Formula; Space group; Case; Functional; Remark; Result; experimental value
Sr2Ta2O7; C2/m; -; HSE06; -; theoretical band gap 6.09 eV; Sr2Ta2O7 (Cmcm): band gap 4.6 eV
C9H6FeO8; P-1; external pressure of 0.5 GPa; r2SCAN+D3(BJ); -; volume 11.0 Å³ per atom; C9H6FeO8 (P-1) at ambient pressure: volume 11.81 Å³/atom (100 K, diffraction)
Br2I2K2Te; Pmmn; -; PET-OMAD-S (machine-learned potential); -; bulk modulus 12 GPa; -
BeCdO4Sn; I-4; -; PBEsol+D3(BJ); doubtful: it includes the strain energy of another functional's geometry; formation energy -1.73 eV per atom; -
O6Pb2SnTi; P4mm; -; SevenNet-l3i5 (machine-learned potential); -; lowest optical phonon at the zone centre (negative if imaginary) 41.40 cm⁻¹; -
ordered AlP0.75Sb0.25; P-4m2; -; PBEsol; -; theoretical band gap 0.60 eV; -
Cd4SeTe4Zn; R3m; -; SevenNet-l3i5 (machine-learned potential); -; "shear modulus (Hill average) 13.32 GPa; Young's modulus (Hill average) 35.63 GPa; elastic constant C11 58.29 GPa; elastic constant C12 27.85 GPa; elastic constant C13 23.38 GPa; elastic constant C33 63.25 GPa"; -
AgGe2PdPt4; Cm; -; PBEsol; -; density of states within about 0.2 eV of the Fermi level 0.388 states/eV per atom; -
Nb2Ru7; C2/m; -; r2SCAN; -; mean distance from the Ru site to its first shell of neighbours 2.752 Å; -
Br2Cl4HOs; C2/m; -2% equibiaxial strain in (100); LDA; -; largest spin moment on one atom 1.617 μB; -
Bi4MgPd3Sr2; P-4m2; -; PBEsol; without LO-TO splitting; highest zone-center phonon 248 cm⁻¹; -
WV2O6; P42/mnm; +1.5% uniaxial strain along [100]; r2SCAN; -; "lattice constant c 8.835 Å; density 6.676 g/cm³; mean distance to the nearest neighbour 1.939 Å; shortest distance from O to its first shell of neighbours 1.928 Å; longest distance from O to its first shell of neighbours 2.014 Å; mean transverse strain -0.591 %"; unstrained WV2O6 (trirutile, P42/mnm): a = 4.629, c = 8.912 Å (X-ray powder diffraction), density 6.64 g/cm³ (powder, X-ray density)
HfZrTa4Mo2C6; Pm; +1.5% biaxial strain in the (010) plane; r2SCAN; -; volume 12.7 Å³ per atom; -
CdCu2O4; I41/a; +3% equibiaxial strain in (001); PBEsol; doubtful: two programs disagree under PBEsol; theoretical band gap 0.35 eV; -
KRbSe5; Cm; -; PBEsol; -; electron effective mass 0.31 electron masses; -
Li4In2Al2Se3S5; P1; +1% biaxial strain in the (100) plane, other dimensions held; r2SCAN; doubtful; hole mass (harmonic mean over directions) 0.705 m_e; -